First-principles data

[r²SCAN] TaNbC (P3m1), (11-20) face, film 6.2 angstroms in thickness: electron work function = 3.45 eV
[r²SCAN] Mo2CoS4 (C2/m), (001) face, film 16.1 angstroms in thickness: electron work function = 5.10 eV
[GGA-PBEsol] ZrNBr, S substituting for Br in a sheet, 25% S (remark: doubtful): electron work function = 6.03 eV
[r²SCAN] Na2Zn (I4/mcm), (101) face, film 6.7 angstroms in thickness: electron work function = 2.80 eV
[GGA-PBE] Si3C2Ge (I-4m2), (100) surface, 8.1 Å film: electron work function = 4.64 eV
[GGA-PBE] L11 NiCu (R-3m), (11-20) surface, 5.0 Å film: electron work function = 4.41 eV
[DFT-LDA] HfSeTe (P-3m1), two-dimensional crystal, 4 ML: electron work function = 5.02 eV
[GGA-PBEsol] rocksalt yttrium monoselenide (Fm-3m), (001) face, film 14.2 angstroms in thickness: electron work function = 2.81 eV
[optB88-vdW] WReSe4 (Cm), sheet, 3 layers: electron work function = 4.38 eV
[GGA-PBE] Li2ZnSi3 (P3m1), (11-20) face, film 8.1 angstroms in thickness: electron work function = 4.07 eV
[GGA-PBEsol] O3-NaRhO2 (R-3m), (11-20) face, film 7.8 angstroms in thickness: electron work function = 3.65 eV
[GGA-PBE] LaAl4 (I4/mmm), (100) face, film 4.3 angstroms in thickness: electron work function = 4.08 eV
[GGA-PBE] trigonal tellurium, (0001) face, film 21.9 angstroms in thickness: electron work function = 4.72 eV; vs observed: Te (A8, P3121): work function = 4.73 eV (thermionic)
[GGA-PBEsol] Ti3Nb2N5 (I4/mmm), (110) face, film 4.3 angstroms in thickness: electron work function = 3.08 eV
[GGA-PBE] CoAgAl (P3m1), (11-20) face, film 5.6 angstroms in thickness: electron work function = 4.16 eV
[GGA-PBE] PdAuSn8 (C222), (010) surface, 17.7 Å film: electron work function = 3.99 eV
[r²SCAN] InGaBi2 (R-3m), (11-20) surface, 6.4 Å film: electron work function = 4.07 eV
[GGA-PBE] TiCd (P4/nmm), (100) face, film 10.0 angstroms in thickness: electron work function = 3.17 eV
[WC] Ti2Cu (I4/mmm), (001) face, film 21.2 angstroms in thickness: electron work function = 4.02 eV
[GGA-PBEsol] NbC, (001) film, about 11 Å thick, with Ti for the outermost Nb: electron work function = 4.04 eV
[DFT-LDA] elemental ruthenium, thin film exposing the (10-10) face, approximately 9 Å thick, with Co on the outermost Ru sites: electron work function = 5.26 eV
[r²SCAN] ordered W0.6Mo0.4 (Fmmm), (010) face, film 4.5 angstroms in thickness: electron work function = 4.60 eV
[AM05] PtPdGe2 (Pmn21), (100) face, film 3.7 angstroms in thickness: electron work function = 4.84 eV
[PBE+D3(BJ)] SnCuO2 (P4mm), sheet, 3 layers (remark: doubtful: the k-mesh, or the interpolation on it, may be too coarse): electron work function = 4.95 eV
[r²SCAN] ordered W0.5Mo0.5SSe, Cl_Se in a sheet, in-plane strain εxx = εyy = +2.25%, 25% Cl (remark: doubtful): electron work function = 4.18 eV
[optB86b-vdW] 1T-vanadium(IV) telluride (P-3m1), two-dimensional crystal, 2 ML: electron work function = 4.79 eV; vs observed: VTe2 (P-3m1): work function = 4.7 eV (film, 1 layer, (001) face, 300 K, synchrotron photoemission)
[GGA-PBE] γ′-NbCo3, (111) face, film 6.2 angstroms in thickness: electron work function = 4.87 eV
[vdW-DF-C09] ordered TiGe0.5Si1.5 (C2), (100) face, film 8.5 angstroms in thickness: electron work function = 4.16 eV
[r²SCAN] GeGa2Te4 (R3m), sheet, 2 layers (remark: doubtful): electron work function = 4.89 eV
[GGA-PBE] manganese disulphide (Pa-3), (001) face, film 5.5 angstroms in thickness: electron work function = 4.62 eV
[PBE+D3(BJ)] 3R-niobium(IV) selenide, two-dimensional crystal, 2 ML: electron work function = 5.53 eV; vs observed: NbSe2 (P63/mmc): work function = 5.9 eV
[PBE+D3(BJ)] VSnSe4 (P2/m), two-dimensional crystal, layer number N = 1: electron work function = 5.43 eV